Simulation summary

optB86b-vdW predicts that Al₃InN₆Sc₂ in P3m1 (remark: doubtful: it includes the strain energy of another functional's geometry) has a formation energy of -1.31 eV/atom.
PBEsol gives HfTa₂W₅ in Pmm2 a formation energy of 0.13 eV/atom.
r²SCAN+D3(BJ) predicts that Hf₂PtSSe₃Te₂ in Cm has a formation energy of -0.99 eV/atom.
PBEsol gives La₄OSe in Cm a formation energy of -1.40 eV/atom.
PET-MAD-S 1.6 (machine-learned potential) gives A15 IrNb₃ a formation energy of -0.46 eV/atom.
r²SCAN+D3(BJ) gives Br₄RbSTa in C2 a formation energy of -1.52 eV/atom.
PBEsol predicts that NNaO₂ in C2 has a formation energy of -0.93 eV/atom. In the lab, NNaO2 (Imm2) shows a formation enthalpy of -358.7 kJ/mol (298.15 K, evaluated value quoted from National Bureau of Standards Technical Note 270).
r²SCAN gives AsBa₂Br₂SbSr₂ in P2/m a formation energy of -1.83 eV/atom.
r²SCAN gives LaO₆SbZr in P312 a formation energy of -2.92 eV/atom.
rVV10 predicts that CdSe₂Sn in P6₃mc has a formation energy of -0.43 eV/atom.
PBEsol predicts that HfHgS2 in R-3m has a formation energy of -1.15 eV/atom.
PET-OMat-S (machine-learned potential) predicts that YZrB4 in P6/mmm has a formation energy of -0.80 eV/atom.
MS0 gives InGaSbAs in Pm (remark: doubtful: it includes the strain energy of another functional's geometry) a formation energy of -0.17 eV/atom.
HSE06+D3(BJ) gives ReMoS3Te in P3m1 a formation energy of -0.60 eV/atom.
PBEsol predicts that Rb2CdF4 in I4/mmm has a formation energy of -2.51 eV/atom.
r²SCAN gives Ga₄N₃P in I-42m a formation energy of -0.46 eV/atom.
HSE06 gives Ba2YAgO4 in P4/mmm a formation energy of -2.51 eV/atom.
MACE-MPA-0 (machine-learned potential) gives C₂Ge₃La₂SiW₄ in I4mm a formation energy of -0.39 eV/atom.
PET-OMAD-S (machine-learned potential) predicts that Ru3TiAl2 in P-3m1 has a formation energy of -0.72 eV/atom.
PBEsol predicts that Al₂CuNi₄Zn in Cmmm has a formation energy of -0.44 eV/atom.
PET-OMat-S (machine-learned potential) predicts that Bi₂SnZn in I-42d has a formation energy of 0.10 eV/atom.
r²SCAN+rVV10 predicts that LiNa₂S₄Ta in P-42m has a formation energy of -1.30 eV/atom.
HSE06 predicts that Cd2Ge2AsP3 in C2 has a formation energy of -0.16 eV/atom.
SCAN+rVV10 predicts that Ba₂N₂Ru in I4/mmm has a formation energy of -0.62 eV/atom.